Calculations on SnSi$_{3}$Ge$_{4}$ (P3m1, trigonal) with DFT-PBEsol yield an electronic DOS in a window of about ±0.4 eV centered on the Fermi energy of 0.100 states/eV per atom.

Calculations on the (010) surface of Ta2WMo2 (Fmmm) (6.9 Å film) with DFT-PBEsol yield an electronic DOS in a window of about ±0.2 eV centered on the Fermi energy of 0.976 states/eV per atom.

With DFT-PBEsol, we obtain for the (0001) surface of GaAlO3 (R-3) (17.9 Å film) (remark: doubtful: it includes the strain energy of another functional's geometry) a surface formation energy of 1.39 J/m2.

With PBE+D3(BJ), we obtain for an ultrathin sheet of HfSSe (P$\bar{3}$m1, trigonal) (2-layer stack) an ionization potential of 5.69 eV.

With DFT-PBE, we obtain for YInSc$_{2}$Al$_{2}$N$_{6}$ (C2, monoclinic) a mean atomic volume of 11.4 Å^3/atom.

Calculations on HfIr3 (Pm-3m) with DFT-PBEsol yield a mean atomic volume of 15.1 Å^3/atom. Experiment gives it a volume of 15.13 Å³/atom (diffraction).

With HSE06@PBE, we obtain for the (10$\bar{1}$0) facet of 2H-zinc selenide (slab thickness = 13.8 Å) a computed lowest direct band-gap energy E$_{dir}$ of 2.658 eV. In experiments on bulk ZnSe (wurtzite, P63mc), the band gap is 2.8 eV (0 K, direct).

Calculations on an Y$_{\mathrm{Hf}}$ center (4-fold site) in Hf$_{2}$SnSiO$_{8}$ (I$\bar{4}$m2, tetragonal) (1 in every 4 substituted) with DFT-PBE (remark: doubtful: the moment doesn't fit the electron count, so bands are partly filled on this k-mesh) yield a M$_{tot}$ per cell of 0.628 Bohr magnetons and a highest spin moment of any atom of 0.029 Bohr magnetons.

With DFT (LDA), we obtain for an ultrathin sheet of antimony telluride (R$\bar{3}$m, rhombohedral) (1-layer-thick film) an energy of cleavage of 0.41 J/m2.

With DFT-PBEsol, we obtain for an ultrathin sheet of Hf$_{3}$Se$_{5}$S a conduction band minimum below the vacuum level of 5.06 eV.

Calculations on the (1 1 1) facet of fluorite-type nickel disilicide (slab thickness = 18.7 Å) with DFT-PBE yield an electronic DOS in a window of about ±0.2 eV centered on the Fermi energy of 0.313 states/eV per atom.

With PBEsol+D3(BJ), we obtain for InAlS3 (R3c) a computed electronic band gap of 1.53 eV.

With DFT-r2SCAN, we obtain for O substituting for N (site 2 of 2) in δ-MoN (P63mc) (1 in 16) an electronic DOS in a window of about ±0.4 eV centered on the Fermi energy of 0.349 states/eV per atom.

With PET-OMat-S+D3(BJ) (machine-learned potential), we obtain for the (1 1 0) facet of zinc tin antimonide (I$\bar{4}$2d, tetragonal) (slab thickness = 6.8 Å) a surface formation energy of 0.62 J/m2.

Calculations on AlI$_{3}$O$_{9}$ (P6$_{3}$, hexagonal) with DFT-PBE (remark: doubtful) yield a formation energy from the elements of -0.87 eV/atom.

With DFT-PBE, we obtain for In$_{4}$AlAs$_{5}$ (R3m, rhombohedral) a bulk modulus B$_{0}$ of 51 GPa.